| compound | space group | case | theory | remark | result | measured |
|---|---|---|---|---|---|---|
| Al9MnNd | P63/mmc, No. 194 | - | PBE | - | energy of formation -0.2 eV/atom | - |
| KTlBr2 | P-3m1 | - | LDA | without LO-TO splitting | top optical phonon 139 cm-1 | - |
| AlGa2PAs2 | P3m1, No. 156 | - | AM05 | doubtful: it includes the strain energy of another functional's geometry | energy of formation -0.4 eV/atom | - |
| Ti2SnBaO6 | P4/mmm, No. 123 | - | PBEsol | - | lowest optical phonon at the zone centre (negative if imaginary) -166.2 cm⁻¹; mean electronic relative permittivity 7.808 | - |
| alpha-sodium hydroxide | - | - | PET-OMat-S (machine-learned potential) | - | volume 11 Å³/atom | NaOH (P21/m): volume 10.98 Å³/atom (diffraction) |
| Sc2InN3 | I4/mmm | - | PET-OMat-S (machine-learned potential) | - | energy of formation -1.2 eV/atom | - |
| Al4NbMo | P2, No. 3 | pressurized to 10 GPa | PBE | - | lattice constant a 4.822 Å; lattice constant b 6.803 Å; lattice constant c 8.317 Å; density 5.419 g/cm³; mean distance to the nearest neighbour 2.611 Å; shortest distance from Mo to its first shell of neighbours 2.582 Å | - |
| cubic barium titanate | Pm-3m, No. 221 | - | PBE | - | volume 13 Å³/atom | volume 12.86 Å³/atom (diffraction) |
| Zr2SiGeO8 | Imm2, No. 44 | - | PBEsol | - | hole mass (harmonic mean over directions) 1.740 m_e | - |
| GeSi5 | Imm2, No. 44 | uniaxial strain ε = +3% along [001] | CHGNet 0.3.0 (machine-learned potential) | - | volume 21 Å³/atom | - |
| NbTi2O6 | P-3m1 | - | r2SCAN | - | net moment 0.1 μB/atom | - |
| ZrRuNiSi2 | I-4m2 | - | PBE | - | energy of formation -0.8 eV/atom | - |